A-La2O3, biaxially strained by -1% in the (0001) plane
functional: WC
remark: doubtful
mean electron effective mass: 1.33 electron masses

AlGaMgO4 in Imma, No. 74, -0.8% uniaxial deformation along [100]
functional: PBE+D4
mean electron effective mass: 0.33 electron masses

GaInLu2O6 in P-3m1, No. 164, same cell size and shape as Sc2InGaO6
functional: vdW-DF-C09
mean electron effective mass: 0.26 electron masses

ZnMg2O3 in P-3m1, No. 164
functional: PBEsol
mean electron effective mass: 0.31 electron masses

TiSrO3 in P4mm, No. 99
functional: PBEsol
mean electron effective mass: 0.55 electron masses
measured: TiSrO3 (Pm-3m): electron mass 1.5 mₑ (a cyclotron mass, at a low temperature, by quantum oscillations, on electron-doped single crystals)

ordered Ge0.6Si0.4 in R3m, No. 160, biaxially strained by -1.6% in the (0001) plane
functional: PBE
mean electron effective mass: 0.29 electron masses

ZnSe in R3m, +1% biaxial strain in the (0001) plane
functional: PBE+D4
mean electron effective mass: 0.10 electron masses
measured: unstrained ZnSe (zincblende, F-43m): electron mass 0.14 m_e (300 K)

TiTlCsF6 in P3m1, No. 156, uniaxial strain ∥ [11-20]: -3%, transverse dimensions constant
functional: PBEsol
remark: doubtful
mean electron effective mass: 6.82 electron masses

Y3GaAlN5 in Cm
functional: LDA
mean electron effective mass: 0.32 electron masses

In2Ga2SeTe3 in Fmm2, +3% biaxial strain in the (100) plane, other dimensions held
functional: PBE
mean electron effective mass: 0.18 electron masses

Ga4In4SSe7 in P3m1, No. 156, biaxially strained by -0.75% in the (0001) plane
functional: r2SCAN+D3(BJ)
mean electron effective mass: 0.17 electron masses

Zr3Si3N8 in R3, No. 146
functional: PBE
mean electron effective mass: 0.96 electron masses